Calculated properties

FeTa in Pm-3m, #221 | PET-OMat-S (machine-learned potential) | volume 14.4 Å³ per atom
TiSSe in R3m, #160, isolated sheet, 5 layers thick | LDA (remark: doubtful) | ionization energy 5.99 eV
ordered GeTe<sub>0.5</sub>Se<sub>0.5</sub> in Pmc2<sub>1</sub>, #26, isolated sheet, 1L | rev-vdW-DF2 | formation energy -0.02 eV per atom
AuAg in P4/mmm, #123, (101) slab, t<sub>film</sub> = 7.0 Å | PBE | computed band gap 0.00 eV
ε-FeSi in P213, neutral Fe vacancy, 32-atom cell, Fe-rich | PET-OMat-S (machine-learned potential) | formation energy 1.39 eV
NbTaLiNaO<sub>6</sub> in R3, #146, neutral vacant tantalum site, cell size N<sub>atoms</sub> = 40 | PBEsol | mean outward shift of the defect site's first shell of neighbours 0.374 Å | largest shift of a host atom 0.486 Å
Pd in Fm-3m, (110) surface, 5.6 Å film | LDA (remark: doubtful: it includes the strain energy of another functional's geometry) | surface energy 2.26 J/m²; vs lab value: Pd (fcc, Fm-3m): mean surface energy = 2.1 J/m²
thortveitite-type Mg2As2O7 in C2/m, (110) surface, 10.3 Å film | MACE-MPA-0 (machine-learned potential) (remark: doubtful: the cells may differ in a second way, such as a distortion that only some of them made, so their differences needn't come from the stated change) | surface energy 0.45 J/m²
Mn<sub>2</sub>Ba<sub>2</sub>OSe<sub>2</sub>F<sub>2</sub> in I4/mmm, #139, (100) slab, t<sub>film</sub> = 8.5 Å | AM05 | work function 2.52 eV
HfLi<sub>8</sub>O<sub>6</sub> in R-3, #148, nitrogen on the oxygen site, 8.33% N-doped | PBEsol | net spin moment of the cell 0.999 μB | largest spin moment on one atom 0.500 μB
SnGeTe2 in Cm, (010) surface, 6.4 Å film | SevenNet-l3i5 (machine-learned potential) | surface energy 0.30 J/m²
Si<sub>2</sub>N<sub>2</sub>O (disilicon dinitride oxide) in Cmc2<sub>1</sub>, #36, antimony on the silicon site, substituted fraction x = 1/12 | PBEsol (remark: doubtful: it includes the strain energy of another functional's geometry) | substitution energy 5.93 eV
KHS (potassium hydrosulfide) in P2<sub>1</sub>/m, #11 | MACE-MPA-0 (machine-learned potential) | formation energy -0.83 eV per atom; vs lab value: KHS (R-3m): formation enthalpy = -264.3 kJ/mol (298.15 K)
Ga2Al3P3As2 in Imm2, neutral Ga-on-As antisite, 30-atom cell, from the pure elements | MS2 (remark: doubtful: it includes the strain energy of another functional's geometry) | formation energy 3.37 eV
Bi<sub>2</sub>Te<sub>3</sub> (bismuth telluride) in R-3m, #166 | LDA | volume 33.2 Å³ per atom; vs lab value: volume = 33.95 Å³/atom (diffraction)
SnPb3Te4 in Pm-3m | r²SCAN+rVV10 (remark: doubtful: the gap is so narrow that the bands may be inverted) | electron effective mass 0.09 electron masses
AlP (aluminum phosphide), film, in (110) orientation,, approximately 10 Å thick | PBEsol | electron affinity 4.81 eV
WNbSi<sub>4</sub> in C2/m, #12, (100) slab, t<sub>film</sub> = 8.0 Å | PBEsol | surface energy 2.34 J/m²
Ti<sub>2</sub>ZrHf<sub>2</sub>S<sub>10</sub> in C2, #5 | PBE+D3(BJ) | lattice constant a 6.100 Å | lattice constant b 17.60 Å | lattice constant c 5.653 Å | density 4.730 g/cm³ | mean distance to the nearest neighbour 2.458 Å | β of the conventional cell 90.06 °
PdCoSi<sub>2</sub> in P2<sub>1</sub>, #4 | PBEsol | computed band gap 0.00 eV
Sb<sub>2</sub>Te<sub>3</sub> (antimony telluride), isolated sheet | HSE06 | computed widest gap near the Fermi level 1.043 eV | computed gap between filled and empty levels 1.043 eV
GeSi<sub>2</sub>N<sub>4</sub> in Pm, #6, neutral vacant silicon site (site 4 of 4), cell size N<sub>atoms</sub> = 28 | PBEsol | net spin moment of the cell 3.996 μB
Ag2MgZn3 in Cmcm | PET-OMAD-S (machine-learned potential) | highest zone-centre vibration of the computed cell 375.1 cm⁻¹
chalcopyrite CuAlS2 in I-42d | GLLB-SC | computed band gap 3.62 eV; vs lab value: band gap = 3.5 eV (chalcopyrite, direct)
PbO (lead(II) oxide) in P4/nmm, #129, isolated sheet, 2 layers thick | LDA | computed smallest direct gap 2.087 eV; vs lab value: bulk PbO (P4/nmm): smallest direct gap = 2.84 eV (300 K, optical absorption)
9R-zinc sulfide, (11-20) slab, t<sub>film</sub> = 5.7 Å | HSE06 | ionization energy 6.86 eV; vs lab value: ZnS (phase not stated): ionisation energy = 7.5 eV
TiZr<sub>2</sub>HfN<sub>4</sub> in Pmm2, #25, neutral vacant zirconium site (site 1 of 2), cell size N<sub>atoms</sub> = 32 | r2SCAN | mean outward shift of the defect site's first shell of neighbours 0.082 Å | largest shift of a host atom 0.112 Å
β-silicon nitride, neutral vacant nitrogen site (site 1 of 2), in the silicon-rich limit, using a cell of 42 atoms | PBE | formation energy 3.64 eV
ordered Al<sub>0.25</sub>Ga<sub>0.75</sub>N in P-43m, #215 | PBE | computed band gap 2.15 eV; vs lab value: Al0.25Ga0.75N (alloy, amorphous): optical gap = 4.1 eV (film, from transmission cutoff near 300 nm, UV-visible transmission)
NbTaCN in Cm, #8 | PBE | volume 11.2 Å³ per atom
SiGe<sub>3</sub>N<sub>4</sub>O<sub>2</sub> in P1, #1 | SevenNet-0+D3(BJ) (machine-learned potential) | shear modulus (Hill average) 59.62 GPa | Young's modulus (Hill average) 142.3 GPa | highest zone-centre vibration of the computed cell 937.4 cm⁻¹ | energy of mixing from Ge2N2O and Si2N2O in the Cmc21 structure 1.983 meV/atom | Poisson's ratio (Hill average) 0.193 | longitudinal speed of sound in a polycrystal 6.136 km/s
ordered PbS<sub>0.5</sub>Se<sub>0.5</sub> in P4/nmm, #129, (100) slab, t<sub>film</sub> = 8.6 Å | PBEsol | electron affinity 3.54 eV